How well do first-principles methods describe Ta2FeB2 (P4/mbm)?

### Lattice constant a
| source | value | notes |
|---|---|---|
| PBE | 5.884 Å | calculated |
| PBEsol | 5.812 Å | calculated |
| r²SCAN | 5.9 Å | calculated |
| measured | 5.862 Å | powder X-ray diffraction refinement |

### Lattice constant c
| source | value | notes |
|---|---|---|
| PBE | 3.272 Å | calculated |
| PBEsol | 3.258 Å | calculated |
| r²SCAN | 3.231 Å | calculated |
| measured | 3.276 Å | powder X-ray diffraction refinement |